{"compound": "ZrTi2V2N5", "space_group": "Immm", "method": "PBE", "density of states within about 0.4 eV of the Fermi energy [states/eV per atom]": 0.619}
{"compound": "(110) cubic Pt₂CuZn surface", "space_group": "Fm3̄m", "system": "8.5 Å thin film", "method": "PBEsol", "remark": "doubtful", "density of states within about 0.2 eV of the Fermi energy [states/eV per atom]": 0.398}
{"compound": "(001) tetragonal Sr₂CuO₄ surface", "space_group": "I4/mmm", "system": "18.1 Å thin film", "method": "MACE-MPA-0 (machine-learned potential)", "E_surf [J/m²]": 0.50}
{"compound": "monoclinic NbMoPt₄Si₆", "space_group": "Pm", "system": "Zn substituting for Pt (ZnPt) (site 3 of 4), site fraction 1/8", "method": "PBEsol", "density of states within about 0.4 eV of the Fermi energy [states/eV per atom]": 0.215}
{"compound": "trigonal CV₂", "space_group": "P3̄m1", "system": "neutral H in an interstitial position (Hᵢ), biaxially strained by +2.25% in the (0001) plane, cell of 27 atoms", "method": "PBE", "density of states within about 0.4 eV of the Fermi energy [states/eV per atom]": 0.615}
{"compound": "YB2C2", "space_group": "P4/mbm", "system": "(101) surface, 8.8 Å film", "method": "PBE", "remark": "doubtful: it includes the strain energy of another functional's geometry", "E_surf [J/m²]": 1.98}
{"compound": "Ta5Ge3", "space_group": "Fmmm", "system": "neutral Ta vacancy (11-fold site), 32-atom cell", "method": "r²SCAN", "remark": "doubtful: the average over energy may be far from the value at the Fermi level itself, and can even change the other way", "density of states within about 0.4 eV of the Fermi energy [states/eV per atom]": 0.332}
{"compound": "AlTaO4", "space_group": "C2/m", "system": "(001) surface, 12.4 Å film", "method": "PBE", "E_surf [J/m²]": 0.72}
{"compound": "monoclinic ordered Ge₁.₅Si₁.₅N₄", "space_group": "C2", "system": "Sb substituting for Ge (SbGe) (site 1 of 2), site fraction 1/6", "method": "PBEsol", "remark": "doubtful: the moment doesn't fit the electron count, so bands are partly filled on this k-mesh", "total magnetization of the cell [μB]": 0.722, "largest local magnetic moment (spin contribution) [μB]": 0.137}
{"compound": "(0001) alpha-quartz SiO₂ surface", "system": "5.5 Å thin film", "lab value": "SiO2 (amorphous): ionisation energy = 9.4 eV", "method": "HSEsol", "valence band maximum below the vacuum level [eV]": 9.55}
{"compound": "HfZrSe4", "space_group": "C2/m", "method": "PET-OMat-S+D3(BJ) (machine-learned potential)", "volume [Å^3/atom]": 24.3}
{"compound": "SnSiGe2", "space_group": "P-4m2", "system": "neutral Ge-on-Sn antisite, 32-atom cell", "method": "HSEsol", "theoretical widest DOS gap near the Fermi level EF [eV]": 0.566, "theoretical E_LUMO − E_HOMO [eV]": 0.566}
{"compound": "hexagonal Ti₄AlGeC₂", "space_group": "P6̄m2", "system": "neutral Al antisite on the Ge site (AlGe), (0001) biaxial strain ε = -1.2% (indexed on the ordered crystal's axes), 32 atoms per cell, elemental reference states", "method": "PBE", "defect formation enthalpy ΔHf [eV]": 0.35}
{"compound": "half-Heusler LiInSn", "lab value": "volume = 24.80 Å³/atom (diffraction)", "method": "PBEsol", "volume [Å^3/atom]": 24.8}
{"compound": "orthorhombic ordered Mg₀.₂₅Zn₀.₇₅O", "space_group": "Amm2", "lab value": "Mg0.25Zn0.75O (alloy, P63mc): band gap = 3.83 eV (film, optical absorption)", "method": "HSE06", "theoretical widest DOS gap near the Fermi level EF [eV]": 2.909, "theoretical E_LUMO − E_HOMO [eV]": 2.909}
{"compound": "Gd2ThFe9", "space_group": "R3m", "method": "PBEsol+U", "theoretical band gap [eV]": 0.00}
{"compound": "BiSbSe₂Te", "system": "Cl substituting for Te (ClTe) in a sheet, site fraction 1/7", "method": "PBEsol", "substitutional energy [eV]": -0.57}
{"compound": "(112̄0) hexagonal CaMgSi surface", "space_group": "P6̄m2", "system": "4.6 Å thin film", "lab value": "bulk CaMgSi (Pnma): band gap = 0.26 eV (photoemission)", "method": "PBEsol", "theoretical band gap [eV]": 0.00}
{"compound": "Cu2GaBS4", "space_group": "I-4", "system": "(100) surface, 10.2 Å film", "method": "PBEsol", "E_surf [J/m²]": 1.10}
{"compound": "AlB3N2P2", "space_group": "Imm2", "method": "r²SCAN", "directionally averaged hole effective mass (harmonic mean) [m₀]": 0.932}
{"compound": "(001) orthorhombic CoWP surface", "space_group": "Pnma", "system": "10.0 Å thin film", "method": "r²SCAN", "average nearest-neighbor distance [Å]": 2.241, "film thickness t from the outermost nuclear positions [Å]": 8.791, "min. internuclear distance [Å]": 2.148}
{"compound": "orthorhombic HfZrTiN₃", "space_group": "Imm2", "method": "PBEsol", "density of states within about 0.2 eV of the Fermi energy [states/eV per atom]": 0.375}
{"compound": "(112̄0) CuPt-type GaAs₀.₅Sb₀.₅ surface", "system": "8.5 Å thin film", "method": "PBE", "valence band maximum below the vacuum level [eV]": 4.75}
{"compound": "hexagonal TaGe₂", "space_group": "P6₂22", "lab value": "volume = 15.79 Å³/atom (diffraction)", "method": "PBEsol", "volume [Å^3/atom]": 15.8}